Calculated properties

In the lab, GeNiTi (Pnma) shows a = 6.244, b = 3.747, c = 7.147 Å (powder, experimental cell quoted from ICSD 53862, on the paper's own axes). In the lab, unstrained GeNiTi (NiTiSi type, Pnma) shows a density of 7.11 g/cm³ (293 K, X-ray density, X-ray diffraction). With r2SCAN meta-GGA, we obtain for GeNiTi in Pnma (ε$_{biax}$ = +1.5% in the (001) plane) a unit-cell parameter a of 6.322 Å, a b-axis length of 3.780 Å, a c-axis length of 7.014 Å, a D$_{calc}$ of 7.101 g/cc, an average nearest-neighbour interatomic distance of 2.453 Å and a shortest Ti nearest-neighbour distance of 2.630 Å. As measured, BaTiO3 (Pm-3m) has a = 3.98 Å (perovskite (E2_1), indexed as cubic perovskite type) and a density of 6.02 g/cm³ (cubic). With HSE06 hybrid DFT, we obtain for cubic BaTiO3 in Pm-3m a unit-cell parameter a of 3.977 Å, a D$_{calc}$ of 6.156 g/cc, an average nearest-neighbour interatomic distance of 2.153 Å and an average nearest-neighbor distance around Ti (CN = 6) of 1.988 Å. Calculations on MnO$_{4}$Pt in P$\bar{1}$ with rVV10 yield a unit-cell parameter a of 3.040 Å, a b-axis length of 5.234 Å, a c-axis length of 5.254 Å, a D$_{calc}$ of 7.614 g/cc and an average nearest-neighbour interatomic distance of 1.959 Å. In the lab, MgO2 (Pa-3) shows a density of 3.3 g/cm³. In the lab, MgO2 (Pa-3) shows a = 4.839 Å (nanostructure, powder XRD matched to a JCPDF card). Calculations on MgO$_{2}$ in Pa$\bar{3}$ with r2SCAN meta-GGA yield a unit-cell parameter a of 4.834 Å, a D$_{calc}$ of 3.310 g/cc, an average nearest-neighbour interatomic distance of 1.685 Å and an average nearest-neighbor distance for oxygen atoms of 1.488 Å.